HSE06 gives ordered Mg<sub>0.25</sub>Zn<sub>0.75</sub>O in No. 115 (ε<sub>biax</sub> = +3% in the (001) plane) a computed E<sub>g</sub> (direct) of 2.846 eV. Experiment gives Mg0.25Zn0.75O (alloy, wurtzite, P63mc) a band gap of 3.8 eV (film, 300 K, optical absorption). HSEsol gives Rb<sub>2</sub>ThAu<sub>2</sub>Se<sub>4</sub> in No. 12 a computed E<sub>g</sub> (direct) of 1.576 eV. AM05 predicts that Y2SiMoO8 in I-4 has a computed E<sub>g</sub> (direct) of 2.502 eV. HLE16 predicts that ordered Rb<sub>0.5</sub>K<sub>0.5</sub>O in No. 15 (+0.75% strain applied along the [001] axis) has a computed E<sub>g</sub> (direct) of 3.854 eV.